DFT results

At the LDA level, MoSTe [R3m, No. 160] (biaxial ε$_{∥}$ = +3%, (0001) plane) (remark: without LO-TO splitting) shows a highest zone-center phonon of 394 cm-1.
At the GFN1-xTB (tight binding) level, Ga$_{2}$InAs$_{3}$ [Imm2, No. 44] (+3% uniaxial deformation along [001]) (remark: without LO-TO splitting) shows a highest zone-center phonon of 249 cm-1.
At the PBEsol level, CdS [P6$_{3}$mc, No. 186] (same cell size and shape as CdSe) (remark: without LO-TO splitting) shows a highest zone-center phonon of 244 cm-1. In the lab, CdS (F-43m) shows a highest zone-centre phonon of 246 cm⁻¹ (film, 4.1 nm, 100 K, in situ resonant Raman).
At the PBE level, H4NF [P63mc] (+4.5% shear strain between [1-100] and [0001]) (remark: without LO-TO splitting) shows a highest zone-center phonon of 3084 cm-1. In experiments on unstrained H4NF (P63mc), the highest zone-centre phonon is 2876 cm⁻¹ (powder, Raman spectroscopy).
According to PET-OMAD-S (machine-learned potential), HgSrBaSb$_{2}$ [P3m1, No. 156] (remark: without LO-TO splitting) has a highest zone-center phonon of 132 cm-1.
At the PBEsol level, WLi$_{2}$O$_{4}$ [Fd-3m, No. 227] (remark: without LO-TO splitting) shows a highest zone-center phonon of 925 cm-1.
At the PBE level, TiZrSn$_{2}$O$_{6}$ [P4mm, No. 99] (remark: without LO-TO splitting) shows a highest zone-center phonon of 839 cm-1.
At the SevenNet-0 (machine-learned potential) level, TiHfPb$_{2}$O$_{6}$ [Pmm2, No. 25] (remark: without LO-TO splitting) shows a highest zone-center phonon of 686 cm-1.